Task: estimate the r2SCANh result for CaMnBr5Cl (P1).
Answer: net magnetization 0.38 μB/atom

Q: What does r²SCAN give for Al2NP (Pmc21)?
A: The d_max from Al to its first coordination shell is 1.981 angstrom.

Task: estimate the HSE06 result for rhombohedral SiGe4 (R3m).
Answer: calculated energy band gap 1.00 eV
Experiment gives Ge0.8Si0.2 (diamond, random alloy, Fd-3m) a band gap of 0.85 eV (300 K).

Task: estimate the PBEsol result for tetragonal In5P2Sb3 (I-4m2) (remark: without LO-TO splitting).
Answer: highest optical phonon frequency at Γ 286 cm-1

Task: estimate the PBEsol result for MgScCu2 (Fm-3m) (-1% biaxial strain in the (111) plane) (remark: without LO-TO splitting).
Answer: highest optical phonon frequency at Γ 287 cm-1

Task: estimate the PBEsol result for rhombohedral Hf2V2W3 (R-3m).
Answer: electronic DOS in a window of about ±0.2 eV centered on the Fermi energy 1.213 states/eV per atom, G_H 57.99 GPa, polycrystalline Young's modulus (Hill) 159.2 GPa, elastic tensor component C11 286.4 GPa, elastic tensor component C12 160.3 GPa and elastic tensor component C13 173.4 GPa

Task: estimate the rVV10 result for Mg4TaNbN6 (C2).
Answer: formation enthalpy -1.18 eV atom⁻¹

Task: estimate the r²SCAN result for tetragonal Ti2GaSb3 (P-4m2).
Answer: formation enthalpy -0.42 eV atom⁻¹

Task: estimate the PBEsol result for trigonal Sc2Cu3Zn (P-3m1) (in the Sc2Ir3Zn lattice).
Answer: electronic DOS in a window of about ±0.2 eV centered on the Fermi energy 0.621 states/eV per atom, intraband plasma frequency ω_p (isotropic average) 4.572 eV, Drude ħω_p (ab-plane component) 4.295 eV, ħω_p,c 5.081 eV, direction-averaged ρλ 10.40 10⁻¹⁶ Ω m² and basal-plane ρλ 11.16 10⁻¹⁶ Ω m²

Task: estimate the HSE06 result for AlBN2 (Pmc21).
Answer: calculated energy band gap 5.55 eV

Q: What does HSE06 give for SrPdPt2O6 (Cmmm) (+4.5% biaxial strain in the (100) plane)?
A: The lowest q = 0 optical phonon frequency ν_opt (minus sign if imaginary) is 108.5 cm-1.

Q: What does r²SCAN give for monoclinic Ba3SrAu2O4I2 (Cm)?
A: The formation enthalpy is -2.13 eV atom⁻¹.

Q: What does LDA give for monoclinic LiN3 (C2/m)?
A: The mean atomic volume is 9.9 Å^3/atom.

Q: What does PBEsol give for Mg3Zn2O5 (I4/mmm)?
A: The lowest q = 0 optical phonon frequency ν_opt (minus sign if imaginary) is 115.1 cm-1, the lattice thermal conductivity at 300 K, averaged over x, y and z is 13.02 W/(m·K), the κ_L perpendicular to c at 300 K is 14.27 W/(m·K) and the average lattice thermal conductivity of the isotopically pure crystal at 300 K is 13.29 W/(m·K).

Task: estimate the HSE03+SOC result for Ta2NbSi (Ama2).
Answer: calculated energy band gap 0.00 eV

Task: estimate the rev-vdW-DF2 result for KLiTe (P63/mmc).
Answer: mean atomic volume 30.5 Å^3/atom
Experiment gives KLiTe (P4/nmm) a volume of 30.12 Å³/atom (diffraction).